Hf2ZrTiO8 in P-4m2, N_O defect (next to 2 Hf and 1 Ti), 1 out of 16 by DFT (LDA) → calculated width of the largest electronic gap close to EF 1.570 eV, calculated energy separation between the highest filled and lowest empty states 0.000 eV
SnPtSSe3 in Pm, neutral O_i defect, 24-atom supercell by hybrid DFT (HSE06) → calculated width of the largest electronic gap close to EF 0.749 eV, calculated energy separation between the highest filled and lowest empty states 0.749 eV
AgAlSSe in Cc, Si substituting for Al, 25% Si by DFT-PBEsol → calculated width of the largest electronic gap close to EF 0.824 eV, calculated energy separation between the highest filled and lowest empty states 0.000 eV
MgZnO2 in R-3m, neutral v_O defect (next to 6 Mg), 32-atom supercell by vdW-DF-C09 → calculated width of the largest electronic gap close to EF 0.727 eV, calculated energy separation between the highest filled and lowest empty states 0.456 eV; vs measured: Mg0.5Zn0.5O (alloy): band gap 4.5 eV (film, metastable solid solution)
Na2ZnBr4 in Pnma by HSE06@PBE → calculated width of the largest electronic gap close to EF 5.060 eV, calculated energy separation between the highest filled and lowest empty states 5.060 eV
SnGeSi4N8 in Pm, neutral v_Si defect (site 1 of 4), 28-atom supercell by HSE06+D3(BJ) → calculated width of the largest electronic gap close to EF 1.006 eV, calculated energy separation between the highest filled and lowest empty states 0.925 eV, total magnetization of the cell 4 μ_B, largest local spin magnetic moment μ_spin 0.630 μ_B
WSSe in P3m1, neutral Se_S defect (site 3 of 4), 36-atom supercell by GFN1-xTB (tight binding) → calculated width of the largest electronic gap close to EF 1.030 eV, calculated energy separation between the highest filled and lowest empty states 1.030 eV; vs measured: WSSe (P3m1): optical gap 1.9 eV (film, 1 layer, 0 K, photoluminescence)
InGa2As3 in P1 by PBE+D3(BJ) → calculated width of the largest electronic gap close to EF 0.299 eV, calculated energy separation between the highest filled and lowest empty states 0.299 eV
K4I3Cl in Pm-3m by DFT-PBE → calculated width of the largest electronic gap close to EF 4.063 eV, calculated energy separation between the highest filled and lowest empty states 4.063 eV
BiSeI in Pnma, neutral Se interstitial, 24-atom cell by HSE06@PBE → calculated width of the largest electronic gap close to EF 1.549 eV, calculated energy separation between the highest filled and lowest empty states 1.549 eV; vs measured: undoped BiSeI (Pnma): optical gap 1.3 eV (light polarised E parallel to c)
alpha-LaS2, Sb_S defect (next to 5 La), 1 out of 16 by hybrid DFT (HSE06) → calculated width of the largest electronic gap close to EF 0.852 eV, calculated energy separation between the highest filled and lowest empty states 0.852 eV, total magnetization of the cell 0.999 μ_B, largest local spin magnetic moment μ_spin 0.317 μ_B
Sn2S3Se in P3m1, Te_S defect (site 3 of 3), 1 out of 12 by PBE0@PBE → calculated width of the largest electronic gap close to EF 1.828 eV, calculated energy separation between the highest filled and lowest empty states 1.828 eV
LaZnPO in Pmmn, at a (100) biaxial strain of +0.5%, indices referred to the ordered structure's axes by DFT (r2SCAN) → calculated width of the largest electronic gap close to EF 0.950 eV, calculated energy separation between the highest filled and lowest empty states 0.950 eV; vs measured: unstrained LaZnPO (phase not stated): optical gap 1.7 eV (direct allowed; weak absorption tail below 3 eV, assigned with bulk data and calculations, optical absorption)
Cd3SSe2 in Cm, neutral Cd vacancy (site 6 of 6), 36-atom cell by PBE0 → calculated width of the largest electronic gap close to EF 1.372 eV, total magnetization of the cell 2 μ_B, largest local spin magnetic moment μ_spin 0.334 μ_B
HfTiO4 in P2/c by DFT (r2SCAN) → calculated width of the largest electronic gap close to EF 3.341 eV, calculated energy separation between the highest filled and lowest empty states 3.341 eV; vs measured: HfTiO4 (orthorhombic, Pbcn): optical gap 3.42 eV (nanostructure, nanocrystalline sputtered film, allowed indirect transition, optical transmission)
SnGe2Si5 in R3m by DFT (r2SCAN) → calculated width of the largest electronic gap close to EF 0.268 eV, calculated energy separation between the highest filled and lowest empty states 0.268 eV
AlIn2Ga2P5 in I-4m2, As_P defect (next to 4 In), 1 out of 25 by HSE06@PBE → calculated width of the largest electronic gap close to EF 1.781 eV, calculated energy separation between the highest filled and lowest empty states 1.781 eV
Hf4Sn12PS31 in R3m by hybrid DFT (HSE06) → calculated width of the largest electronic gap close to EF 1.119 eV, calculated energy separation between the highest filled and lowest empty states 1.119 eV, largest local spin magnetic moment μ_spin 0.312 μ_B
W3MoSe7Te in Cm, neutral Se vacancy (site 3 of 7), 24-atom cell by DFT-PBE → calculated width of the largest electronic gap close to EF 0.510 eV, calculated energy separation between the highest filled and lowest empty states 0.510 eV
In2GaAlP4 in R3m by DFT-PBEsol → calculated width of the largest electronic gap close to EF 0.809 eV, calculated energy separation between the highest filled and lowest empty states 0.809 eV; vs measured: Al0.25Ga0.25In0.5P (alloy, F-43m): band gap 2.25 eV (disordered alloy, at direct-indirect crossover composition)
SiO2 in C2, neutral Si_i defect, 24-atom supercell by HSE06@PBE → calculated width of the largest electronic gap close to EF 4.050 eV, calculated energy separation between the highest filled and lowest empty states 4.050 eV; vs measured: undoped SiO2 (amorphous): band gap 8.9 eV (approximate)
Ru4GeSi3 in R3, neutral Ge_Si defect, 32-atom supercell by PBE0@PBE → calculated width of the largest electronic gap close to EF 1.247 eV, calculated energy separation between the highest filled and lowest empty states 1.247 eV
ZnSiN2 in R3m, C_N defect (next to 1 Si), 1 out of 14 by DFT-PBE (remark: doubtful: the moment doesn't fit the electron count, so bands are partly filled on this k-mesh) → calculated width of the largest electronic gap close to EF 0.221 eV, calculated energy separation between the highest filled and lowest empty states 0.000 eV
Sc2InGaO6 in R3, neutral Cu_i defect, 40-atom supercell by DFT-PBEsol → calculated width of the largest electronic gap close to EF 2.204 eV, calculated energy separation between the highest filled and lowest empty states 0.000 eV
CsRbCl2 in P4/mmm, Sr_Rb defect, +2% (001) epitaxial strain, dopant fraction 1/8 by DFT-PBE → calculated width of the largest electronic gap close to EF 4.469 eV, calculated energy separation between the highest filled and lowest empty states 0.000 eV
SiC in Imm2, +2.25% biaxial strain in the (110) plane by PBE0 → calculated width of the largest electronic gap close to EF 2.839 eV, calculated energy separation between the highest filled and lowest empty states 2.839 eV; vs measured: unstrained SiC (6H): band gap 3.0 eV (indirect, approximate)
PbAl2SnO6 in R3, neutral v_Sn defect, 40-atom supercell by DFT-PBE → calculated width of the largest electronic gap close to EF 0.900 eV, calculated energy separation between the highest filled and lowest empty states 0.201 eV
Mo4SSe7 in P3m1, neutral v_Se defect (site 6 of 7), 36-atom supercell by HSE06@PBE → calculated width of the largest electronic gap close to EF 0.817 eV, calculated energy separation between the highest filled and lowest empty states 0.817 eV
BiSbS3 in Cm by PBE+D3(BJ) → calculated width of the largest electronic gap close to EF 0.676 eV, calculated energy separation between the highest filled and lowest empty states 0.676 eV
InAlSb2 in P-4m2, neutral In_Al defect, 32-atom supercell by PBE0 → calculated width of the largest electronic gap close to EF 2.132 eV, calculated energy separation between the highest filled and lowest empty states 2.132 eV
Cd4SSe3 in Pm by LAK → calculated width of the largest electronic gap close to EF 1.581 eV, calculated energy separation between the highest filled and lowest empty states 1.581 eV
orthorhombic MgSiN2 in Pna21, neutral N vacancy (site 1 of 2), 32-atom cell by PBE+D3 → calculated width of the largest electronic gap close to EF 1.745 eV, calculated energy separation between the highest filled and lowest empty states 0.463 eV; vs measured: undoped MgSiN2 (Pna21): band gap 5.6 eV (X-ray emission and absorption)